1. Y2Co3GaO8 (space group P-1): DFT-r2SCAN calculated E_gap 0.06 eV
2. Sr3Rh3Zn (space group Cmcm): r²SCAN+rVV10 crystal elongation from the Wulff construction 1.04, degree of flatness of the equilibrium particle shape 1.23, surface area fraction of the dominant form on the equilibrium crystal shape 19 %, weighted surface energy γ̄ (Wulff shape) 1.03 J/m2, formation energy of a 5-nanometer particle -0.133 eV atom⁻¹, Wulff crystal sphericity 0.95
3. (100) SiO2 surface (space group I-42d): DFT-r2SCAN γ_surf 1.40 J/m2 [experiment: SiO2 (amorphous): mean surface energy = 0.259 J/m² (296 K, surface enthalpy, dried precipitated silica gel, heat of solution calorimetry)]
4. SnIrI5 (space group P2_1): DFT-r2SCAN D_calc 5.27 g/cc, energy relative to competing phases -1 meV per atom, E_coh 2.74 eV atom⁻¹
5. NaRh2Au2In7 (space group Cmm2): DFT-r2SCAN ΔHf -0.32 eV atom⁻¹
6. (11-1) LiCu3ZnSi2S7 surface (space group Cc): DFT-r2SCAN γ_surf 0.38 J/m2
7. (001) Hf3Ge2As4 surface (space group Pnma): r²SCAN+rVV10 WF 4.55 eV
8. MnSi2 (space group Cmce): DFT-r2SCAN net magnetization 0.01 μ_B/atom
9. Zr5Sn2N4 (space group P-3m1): DFT-r2SCAN net magnetization 0.00 μ_B/atom
10. LaB3O6 (space group C2/c): DFT-r2SCAN D_calc 4.20 g/cc, energy relative to competing phases 7 meV per atom, E_coh 6.93 eV atom⁻¹ [experiment: density = 4.18 g/cm³ (monoclinic, single crystal)]
11. (101) Sr11As6O2 surface (space group P-4m2): DFT-r2SCAN (remark: may be polar) γ_surf 0.69 J/m2
12. Mn2O(AsO4) (space group Pnnm): r²SCAN+U average volume per atom 14.0 Å³ per atom
13. Li2FeCrO4 (space group C2/m): DFT-HSE06 calculated minimum direct band gap 2.58 eV, D_calc 4.35 g/cc, energy relative to competing phases 17 meV per atom
14. AgCuInGaS4 (space group I-4): DFT-HSE06 calculated E_gap 1.63 eV
15. In3(PO4)2 (space group I-43d): DFT-r2SCAN compression modulus 75 GPa
16. cubic SrTiO3 (space group Pm-3m): DFT-r2SCAN compression modulus 190 GPa [experiment: bulk modulus = 174 GPa (cubic perovskite, adiabatic)]
17. Sc2TiO5 (space group Pnma): DFT-r2SCAN shear modulus G 74 GPa, Young's modulus 196 GPa
18. KNi9Ge4 (space group I4/mcm): DFT-r2SCAN average volume per atom 13.1 Å³ per atom
19. (001) ZrNbGe surface (space group P4/nmm): the study of adsorption in HSE06+D4 (starting from r²SCAN's structures) adsorption energy of carbon from HSE06 with the D4 dispersion correction 2.03 eV
20. VO (space group R-3): DFT-r2SCAN average volume per atom 10.1 Å³ per atom [experiment: VO (Fm-3m): volume = 8.57 Å³/atom (diffraction)]
21. wurtzite GeSi: DFT-HSE06 ΔHf 0.03 eV atom⁻¹
22. MgFe2Ir4Al (space group P4/mmm): DFT-r2SCAN D_calc 14.08 g/cc, energy relative to competing phases -2 meV per atom, E_coh 5.88 eV atom⁻¹, electronic density of states at the Fermi level N(EF) 0.15 per eV per atom
23. (150) CrNiB3 surface (space group Cmcm): DFT-r2SCAN γ_surf 2.16 J/m2
24. BaSrPt2O6 (space group P2_1/m): DFT-r2SCAN calculated E_gap 2.27 eV